Computed values

Crystal	Symmetry	Case	Method	Remark	Result	observed
P$_{4}$SeS$_{5}$	Cm	-	PBE+D3(BJ)	-	volume per atom 19 Å^3/atom	-
tetragonal rutile VO$_{2}$	-	-	PBEsol+U	-	mean density of states in a window of roughly ±0.2 eV centred on E$_{F}$ 0.548 states/eV per atom; spin polarization near E$_{F}$ 100 %; maximum site-projected spin moment 1.179 μB	-
Ti$_{2}$CN(110) slab	P4/mmm	thickness t = 10.6 Å	PBEsol	-	work function 3.5 eV	-
CaSrO4	I422	(100) surface, 12.1 Å film	PBEsol	-	E$_{surf}$ 1.0 J/m²	-
layered LiNbO$_{2}$	-	neutral V$_{O}$, pure-element reservoirs, 32-atom supercell	LDA	-	energy of formation 6.3 eV	-
Cu$_{3}$Zn(110) slab	Pmmm	thickness t = 4.2 Å	PBE	doubtful: it includes the strain energy of another functional's geometry	E$_{surf}$ 1.5 J/m²	-
W$_{2}$SSe$_{3}$	P3m1	neutral Se$_{S}$, supercell of 24 atoms	PBE	-	calculated largest eigenvalue gap in the neighborhood of the Fermi level 0.805 eV; calculated energy gap between occupied and unoccupied states 0.805 eV	-
MgCd$_{2}$Zn$_{2}$Te$_{5}$(010) slab	Imm2	thickness t = 8.9 Å	r2SCAN	doubtful: it includes the strain energy of another functional's geometry	E$_{surf}$ 0.3 J/m²	-
Re3Te2Se2Br	P-1	sheet, 1 layer	HSE06@PBE	-	calculated lowest direct band-gap energy E$_{dir}$ 1.541 eV	-
YNbO$_{4}$	P2$_{1}$	-	PBEsol	-	separation of the closest pair of atoms 1.906 Å	-
Ti4CN	Cmmm	(100) surface, 10.6 Å film	PBEsol	-	work function 3.1 eV	-
HfTi$_{2}$Si$_{3}$C$_{6}$(010) slab	Cm	thickness t = 9.7 Å	PBE	-	VBM depth below vacuum 4.3 eV	-
Mn$_{2}$O$_{3}$	Ia$\bar{3}$	-	BLYP	-	maximum site-projected spin moment 3.775 μB	Mn2O3 (Pbca): ordered moment = 3.5 μB (for Mn, 2 K, neutron powder diffraction)
ZrCr$_{2}$N$_{3}$	Fmmm	neutral C$_{i}$, supercell of 24 atoms	HSEsol	-	M$_{tot}$ per cell 1.111 μB; maximum site-projected spin moment 2.253 μB	-
FeCo$_{3}$(001) slab	C2/c	thickness t = 4.0 Å	PBEsol	-	net spin moment 1.9 Bohr magnetons per atom	-
chalcopyrite CuAlSe2	I-42d	(110) surface, 8.0 Å film	r2SCAN0	-	calculated band-gap energy 3.3 eV	bulk CuAlSe2 (I-42d): band gap = 2.61 eV (diffuse reflectance)
GaAlAsSb	Pmm2	Pb$_{Ga}$, sublattice concentration 1/8	PBE+D3	doubtful: it includes the strain energy of another functional's geometry	substitutional energy 1.2 eV	-
Mn$_{3}$Ir	P6$_{3}$/mmc	-	PBE+rVV10L	-	mean density of states in a window of roughly ±0.2 eV centred on E$_{F}$ 1.113 states/eV per atom	-
GeSiO$_{4}$(110) slab	C222$_{1}$	thickness t = 15.0 Å	PBEsol	-	E$_{surf}$ 1.0 J/m²	-
SrGaSnH	P3m1	Bi$_{Sn}$, sublattice concentration 1/9	PBE+D3	-	calculated energy gap between occupied and unoccupied states 0.000 eV	-
PtSTe(11$\bar{2}$0) slab	P3m1	thickness t = 3.8 Å	PBE+rVV10L	-	VBM depth below vacuum 4.6 eV	-
TaNbC$_{2}$(110) slab	P4/mmm	thickness t = 4.5 Å	PBEsol	-	mean density of states in a window of roughly ±0.2 eV centred on E$_{F}$ 0.391 states/eV per atom	-
GeSnO$_{4}$(010) slab	Cmmm	thickness t = 6.6 Å	HSE06@PBE	-	calculated band-gap energy 2.7 eV	-
B20 CoSi	-	Ni$_{Co}$, sublattice concentration 1/16	SevenNet-l3i5 (machine-learned potential)	-	substitutional energy 0.3 eV	-